crystal & symmetry & case & method & remark & result & lab value \\
\hline
TaRuAgAl & F-43m & - & DFT-PBEsol & - & N(E) within ~0.2 eV of EF 0.934 states/eV per atom; average vF 2.589 10⁵ m/s & - \\
hexagonal Hf₂CAs & #194 & fixed Hf₂CSb cell & vdW-DF-cx & - & N(E) within ~0.2 eV of EF 0.538 states/eV per atom & - \\
orthorhombic Ti-Ta-Cu-Pt compound TiTaCu₅Pt & #25 & - & DFT-HSE06 & - & N(E) within ~0.2 eV of EF 0.512 states/eV per atom & - \\
tetragonal vanadium cobalt nickel silicide V₂CoNiSi₂ & #115 & - & revTPSS & - & N(E) within ~0.2 eV of EF 0.876 states/eV per atom; max. atomic spin moment ms 0.374 Bohr magnetons & - \\
tetragonal V-Al compound V₅Al₄ & #139 & biaxially strained by -0.5% in the (110) plane & DFT-PBEsol & - & N(E) within ~0.2 eV of EF 0.586 states/eV per atom; elastic strain energy 0.641 meV/atom; ⟨σ∥⟩ (tension positive) -1.402 GPa & - \\
tetragonal Ca-Pd-Cu-Ga compound CaPdCuGa₂ & #119 & pressure: 5 GPa & DFT-r2SCAN & - & N(E) within ~0.2 eV of EF 0.480 states/eV per atom & - \\
cubic La-Zn compound LaZn₅ & #216 & - & r2SCAN+SOC & - & N(E) within ~0.2 eV of EF 0.399 states/eV per atom & - \\
hexagonal iridium boride Ir₂B₃ & #194 & fixed Co₂B₃ cell & DFT-HSE06 & - & N(E) within ~0.2 eV of EF 0.196 states/eV per atom & - \\
tetragonal Hf-Ni compound Hf₅Ni₃ & #123 & - & DFT-PBEsol & - & N(E) within ~0.2 eV of EF 0.888 states/eV per atom & - \\
tetragonal Ag-Au compound Ag₅Au₂ & #139 & - & rMS-RPBEl & - & N(E) within ~0.2 eV of EF 0.286 states/eV per atom & - \\
La2InTe & R-3m & - & SCAN+rVV10 & - & N(E) within ~0.2 eV of EF 0.524 states/eV per atom; average vF 4.406 10⁵ m/s; E − E(Cmcm) 89.74 meV/atom & - \\
TaNbV2O6 & R3 & - & DFT-r2SCAN & - & N(E) within ~0.2 eV of EF 0.262 states/eV per atom; spin polarization ratio near the Fermi energy -83.15 %; max. atomic spin moment ms 1.975 Bohr magnetons & - \\
trigonal Ta-W-Mo compound Ta₄W₂Mo₃ & #164 & - & DFT-PBEsol & - & N(E) within ~0.2 eV of EF 0.568 states/eV per atom & - \\
tetragonal ordered Hg₀.₅Cd₀.₅S₀.₅Te₀.₂₅Se₀.₂₅ & #123 & - & DFT-r2SCAN & - & N(E) within ~0.2 eV of EF 0.266 states/eV per atom & - \\
tetragonal neptunium ruthenium silicide NpRu₂Si₂ & #139 & - & r2SCAN+SOC & - & N(E) within ~0.2 eV of EF 0.601 states/eV per atom; max. atomic spin moment ms 3.498 Bohr magnetons; magnitude of the largest atomic orbital magnetic moment 1.539 Bohr magnetons & ordered moment 1.5 μB (for Np) \\
tetragonal Lu-Li-Sn compound LuLiSn₂ & #129 & - & optB88-vdW & - & N(E) within ~0.2 eV of EF 0.528 states/eV per atom & - \\
PuAl3 & Pm-3m & - & DFT-PBEsol & not the ground state & N(E) within ~0.2 eV of EF 1.944 states/eV per atom; average vF 1.462 10⁵ m/s; spin polarization ratio near the Fermi energy 73.19 %; max. atomic spin moment ms 4.774 Bohr magnetons & - \\
HfTa3N4 & C2/m & on the lattice of HfMo3N4 & MS2 & - & N(E) within ~0.2 eV of EF 0.304 states/eV per atom & - \\
tetragonal calcium silver germanide CaAg₆Ge₂ & #123 & biaxially strained by +2% in the (001) plane & DFT (LDA) & - & N(E) within ~0.2 eV of EF 0.282 states/eV per atom & - \\
Y2TiAg6 & P6/mmm & - & HISS & - & N(E) within ~0.2 eV of EF 0.689 states/eV per atom & - \\
Ta3RhFe2Al3 & P-62m & on the lattice of Hf3RhFe2Al3 & optPBE-vdW & - & N(E) within ~0.2 eV of EF 0.587 states/eV per atom; spin polarization ratio near the Fermi energy 6.34 %; max. atomic spin moment ms 0.756 Bohr magnetons & - \\
trigonal V-W-In compound VWIn & #156 & - & DFT-HSE06 & - & N(E) within ~0.2 eV of EF 0.162 states/eV per atom; average vF 6.413 10⁵ m/s & - \\
layered perovskite Sr₂MoO₄ & - & - & TPSS & - & N(E) within ~0.2 eV of EF 0.364 states/eV per atom & - \\
HfTiBr6 & P-31m & - & r2SCAN+D3(BJ) & doubtful: the cell's symmetry or starting geometry may have kept it from a lower structure & N(E) within ~0.2 eV of EF 0.632 states/eV per atom; spin polarization ratio near the Fermi energy 84.17 % & - \\
VPbGe & P3112 & - & DFT-r2SCAN & - & N(E) within ~0.2 eV of EF 0.412 states/eV per atom; spin polarization ratio near the Fermi energy -14.32 %; max. atomic spin moment ms 1.111 Bohr magnetons & - \\
tetragonal scandium rhodium copper boride Sc₂Rh₄Cu₂B & #139 & - & DFT-r2SCAN & - & N(E) within ~0.2 eV of EF 0.252 states/eV per atom & - \\
MnRh2In & P4/mmm & +1% biaxial strain in the (001) plane & AM05 & - & N(E) within ~0.2 eV of EF 0.736 states/eV per atom; average vF 2.370 10⁵ m/s; spin polarization ratio near the Fermi energy 66.34 %; max. atomic spin moment ms 3.652 Bohr magnetons & - \\
YGaSnSi & P4/mmm & - & DFT-PBEsol & - & N(E) within ~0.2 eV of EF 0.408 states/eV per atom & - \\
rhombohedral Sr-Ca-Ir-Rh compound SrCaIrRh₃ & #160 & biaxially strained by +3% in the (112̄0) plane & DFT-r2SCAN & - & N(E) within ~0.2 eV of EF 1.027 states/eV per atom; elastic strain energy 20.92 meV/atom; ⟨σ∥⟩ (tension positive) 5.601 GPa & - \\
MnP-type PdGe & Pnma & -3.6% biaxial strain in the (001) plane & BEEF-vdW & - & N(E) within ~0.2 eV of EF 0.345 states/eV per atom; elastic strain energy 19.68 meV/atom; ⟨σ∥⟩ (tension positive) -5.117 GPa & - \\
orthorhombic nickel boride Ni₅B₂ & #65 & - & DFT-PBEsol & - & N(E) within ~0.2 eV of EF 0.938 states/eV per atom; spin polarization ratio near the Fermi energy -21.84 %; max. atomic spin moment ms 0.380 Bohr magnetons; spin-orbit-induced magnetic anisotropy energy (positive for an easy axis) -0.020 meV/atom; E_MCA/V (easy axis positive) -0.356 MJ/m³; orbital moment m_orb of the most strongly magnetic element 0.015 Bohr magnetons & - \\
tetragonal strontium rhodium iron germanide Sr₂RhFeGe₂ & #115 & fixed Sr₂RhFeSi₂ cell & GAM & - & N(E) within ~0.2 eV of EF 0.946 states/eV per atom; spin polarization ratio near the Fermi energy -23.41 %; max. atomic spin moment ms 2.777 Bohr magnetons & - \\